Q: What does HSE06 hybrid DFT give for the potassium aluminum phosphide K3AlP2 (Ibam, orthorhombic)?
A: The theoretical Eg is 1.6 eV.

Task: estimate the r2SCAN meta-GGA result for Ruddlesden-Popper caesium tetrachlorocadmate.
Answer: net spin moment 0.0 Bohr magnetons per atom

Task: estimate the r2SCAN meta-GGA result for the lithium lanthanum arsenide LiLaAs2 (P2_1/m, monoclinic).
Answer: shear modulus G 42.5 GPa and E-modulus 104 GPa

Task: estimate the r2SCAN+U+rVV10 result for Co(OH)2F (P2_12_12_1, orthorhombic).
Answer: net spin moment 0.0 Bohr magnetons per atom

Task: estimate the DD-r2SCANH with spin-orbit coupling result for the rubidium lithium beryllium fluoride RbLiBeF4 (P6_3, hexagonal).
Answer: theoretical Eg 13.4 eV

Task: estimate the r2SCAN meta-GGA result for Bi3O3(OH)F2 (P1, triclinic).
Answer: average volume per atom 15 Å³/atom

Q: What does r2SCAN meta-GGA give for Lu3PS3 (Pmmm, orthorhombic)?
A: The bulk modulus is 75 GPa.

Q: What does r2SCAN meta-GGA give for intermetallic Gd6PdAl2 (Immm, orthorhombic)?
A: The calculated density is 7.34 g/cm^3, the formation energy ΔEcp relative to the most competing phases is 63 meV/atom, the cohesive energy is 4.30 eV atom⁻¹ and the density of states at the Fermi level is 0.72 per eV per atom.

Q: What does r2SCAN+U give for the manganese titanium iridium oxide Mn2TiIrO6 (R3, rhombohedral)?
A: The largest site-resolved magnetic moment is 4.01 μ_B, the saturation magnetization is 0.96 T, the abs(P(EF)) is 100 % and the FM stabilisation energy against the most favourable competing order is 16 meV per magnetic atom.

Q: What does PBEsol+DMFT at 600 K with a fixed double counting, paramagnetic give for NiZr4S8 (P3m1) (double counting: fixed, kelvin: 600)?
A: The paramagnetic DMFT band gap is 0.0 eV, the m*/m_DFT from DMFT is 3.0, the Sommerfeld coefficient γ per formula unit from DMFT is 5.7 mJ/(mol K²), the DMFT long-time local moment along one axis in the paramagnetic state, maximum over sites is 0.7 μ_B and the largest DMFT instantaneous local moment m_inst along the spin quantisation axis is 1.05 μ_B.

Q: What does HSE06 hybrid DFT give for the calcium magnesium oxide CaMg9O10 (Pmmm, orthorhombic)?
A: The theoretical minimum direct band gap is 6.14 eV.

Q: What does r2SCAN meta-GGA give for the barium iron oxide Ba3Fe3O7 (C2/c, monoclinic)?
A: The enthalpy of formation is -2.2 eV atom⁻¹.

Q: What does r2SCAN meta-GGA give for the cesium lithium zinc selenide CsLi3Zn2Se4 (P-3m1, trigonal)?
A: The enthalpy of formation is -1.2 eV atom⁻¹.

Task: estimate the r2SCAN meta-GGA result for the barium manganese iron antimonide Ba2Mn3FeSb4 (Cmme, orthorhombic).
Answer: calculated density 5.90 g/cm^3, formation energy ΔEcp relative to the most competing phases 59 meV/atom and cohesive energy 3.50 eV atom⁻¹

Task: estimate the r2SCAN meta-GGA result for the barium platinum arsenide BaPtAs (P6_3/mmc, hexagonal).
Answer: calculated density 8.66 g/cm^3, formation energy ΔEcp relative to the most competing phases 26 meV/atom, cohesive energy 4.66 eV atom⁻¹ and density of states at the Fermi level 0.78 per eV per atom

Task: estimate the r2SCAN+rVV10 result for Cs2SbCl6 (Fm-3m, cubic).
Answer: average volume per atom 30 Å³/atom

Q: What does r2SCAN+U give for the barium nickel oxide Ba3NiO4 (R3c, rhombohedral)?
A: The calculated density is 5.99 g/cm^3 and the formation energy ΔEcp relative to the most competing phases is 30 meV/atom.

Task: estimate the r2SCAN meta-GGA result for LaMnB4C (Cmmm).
Answer: theoretical Eg 0.0 eV

Task: estimate the r2SCAN meta-GGA result for B2 LaMg (spin-paired calculation).
Answer: bulk modulus 35 GPa

Q: What does HSE06 hybrid DFT give for Cs3AuO2 (P42/mnm)?
A: The theoretical minimum direct band gap is 3.23 eV.

Task: estimate the DFT (PBE) result for the magnesium nickel silicide MgNiSi2 (Cmcm, orthorhombic).
Answer: net spin moment 0.0 Bohr magnetons per atom

Task: estimate the r2SCAN+U result for the beryllium nickel fluoride BeNiF5 (P1, triclinic).
Answer: calculated density 3.51 g/cm^3 and formation energy ΔEcp relative to the most competing phases 30 meV/atom

Q: What does r2SCAN meta-GGA give for the strontium calcium uranium nitride SrCa2UN4 (Fmm2, orthorhombic)?
A: The net spin moment is 0.0 Bohr magnetons per atom.

Task: estimate the HSE06 hybrid DFT result for antifluorite lithium sulphide (Fm-3m, cubic).
Answer: average volume per atom 15 Å³/atom
Measurements on it find a volume of 15.62 Å³/atom (diffraction).